Calculated properties

* InGa2AlAs4 (space group Pmn21): r²SCAN+rVV10 formation energy from the elements -0.4 eV/atom
* spinel CdCr2Se4 (space group Fd-3m): r2SCAN meta-GGA B0 73 GPa [experiment: bulk modulus = 81 GPa (powder, 300 K, synchrotron XRD in helium)]
* Cu2KNiO6 (space group No. 63): r2SCAN meta-GGA (remark: the magnetic order is undecided) max. atomic moment 0.74 μ_B, magnetic polarization J 0.26 T, Fermi-level spin polarization magnitude 100 %, min(E_non-FM) − EFM 0.0 meV per magnetic atom
* BaHf6N8 (space group P-31m): r2SCAN meta-GGA shear modulus of elasticity 57 GPa, E 147 GPa
* YCu3Ga2Rh2O12 (space group Pn-3): r2SCAN meta-GGA formation energy from the elements -1.5 eV/atom
* Ag4Al5PS8 (space group No. 119), no spin: r²SCAN+rVV10 theoretical density 3.77 g/cm3, cohesive energy 4.17 eV/atom
* Mg4CdO5 (space group C2/m): HSE06 hybrid DFT calculated smallest valence-to-conduction band separation at the same k-point 4.91 eV
* Na4P2Se6 (space group No. 1): r²SCAN+rVV10 net spin moment 0.0 μB per atom
* CuNiO4V (space group No. 74): r²SCAN+rVV10 (remark: the magnetic order is undecided) net spin moment 0.0 μB per atom
* Be9C3N2 (space group Pnnm), neutral N vacancy, N-rich: r2SCAN meta-GGA defect formation energy 5.5 eV
* Sc6ReN8 (space group Fm-3m): r2SCAN meta-GGA theoretical density 5.37 g/cm3, energy relative to the most stable decomposition products 82 meV per atom, cohesive energy 6.32 eV/atom, N(EF) 0.24 per eV per atom
* NaYZn2S4 (space group P-3m1): r²SCAN+rVV10 net spin moment 0.0 μB per atom
* ZnGa2Se4 (space group C2): r²SCAN+rVV10 B0 47 GPa [experiment: ZnGa2Se4 (defect stannite, I-42m): bulk modulus = 47 GPa (powder, 300 K, high-pressure X-ray diffraction)]
* Ni5Pt4 (space group No. 139): r2SCAN meta-GGA lowest formation energy of an AB + BA antisite defect pair -0.16 eV
* CrNi3O12Se2 (space group No. 2): HSE06 hybrid DFT calculated energy band gap 3.4 eV
* S4SnTa (space group No. 156): r2SCAN meta-GGA theoretical density 5.27 g/cm3, energy relative to the most stable decomposition products 64 meV per atom, cohesive energy 4.62 eV/atom
* AlO5SrTa (space group No. 15): r2SCAN meta-GGA theoretical density 5.87 g/cm3, energy relative to the most stable decomposition products 9 meV per atom, cohesive energy 6.76 eV/atom
* Al3C2N3Si2 (space group No. 160), (11-20) surface plane: r2SCAN meta-GGA VBM depth below vacuum 4.8 eV
* Bi2O7Sn2 (space group No. 92), (1 0 3) surface plane: r2SCAN meta-GGA specific surface energy 1.1 J m⁻²
* Ag (space group No. 8): r²SCAN+rVV10 volume per atom 17 Å3/atom [experiment: Ag (Fm-3m): volume = 17.06 Å³/atom (diffraction)]
* Cu2Mo3Ni2O12 (space group No. 62): r2SCAN meta-GGA net spin moment 0.0 μB per atom
* HfPt2 (space group I4/mmm), (110) surface: r2SCAN meta-GGA vacuum work function 4.5 eV
* MgN4Re2 (space group No. 58), (1 0 0) surface plane: r2SCAN meta-GGA VBM depth below vacuum 2.3 eV
* NbO6Re (space group No. 113), (0 0 1) surface plane: HSE06, as a correction to r²SCAN+rVV10 ionization potential from the HSE06 hybrid functional 9.14 eV, E_vac − E_CBM (HSE06, most stable face) 5.79 eV
* Ba2Co2Re2Si4Y (space group No. 119), (0 0 1) surface plane: r2SCAN meta-GGA vacuum work function 2.4 eV
* (NH4)4KMgZn6In2F21 (space group C2), (201) surface: r2SCAN meta-GGA specific surface energy 0.5 J m⁻²
* AsHf13Lu3Te31 (space group No. 156): r2SCAN meta-GGA volume per atom 32 Å3/atom
* wolframite-type GaTaO4 (space group P2/c), neutral O vacancy: r2SCAN meta-GGA vacancy-induced change in total magnetic moment 0.00 μ_B
* B2CrGaO6 (space group No. 148), (10-14) surface plane, on: cation: r2SCAN meta-GGA cation-site H2O adsorption energy -1.52 eV, cation-site NH3 adsorption energy -1.79 eV, adsorption energy difference (H2O minus NH3) at a metal or metalloid cation site 0.27 eV
* BaCe4O6 (space group No. 63): r2SCAN meta-GGA B0 101 GPa
* CsH (space group No. 221): r²SCAN+rVV10 formation energy from the elements -0.3 eV/atom [experiment: CsH (Fm-3m): formation enthalpy = -54.19 kJ/mol (powder, 298.15 K, National Bureau of Standards evaluation of thermochemical measurements)]
* harmunite (CaFe2O4): r²SCAN+U, with faces that a learned potential relaxed and DFT didn't E_form of a 5 nm particle from MLFF-relaxed slabs not re-relaxed in DFT -2.069 eV/atom